First-principles data

| Crystal | Symmetry | Case | measured | Theory | Theoretical bandgap energy [eV] |
|---|---|---|---|---|---|
| Zr4V4W3Re | C2/m | +2% uniaxial strain along [100] | - | MS2 | 0.00 |
| InScAl2S6 | Cm | - | - | DFT (LDA) | 1.22 |
| Mg4SnSiO8 | P3m1 | +0.5% uniaxial strain along [0001] | - | DFT (LDA) | 2.87 |
| CsCdBr3 | P63/mmc | - | optical gap 4.1 eV (experimental value quoted from earlier work) | DFT (PBEsol) | 2.82 |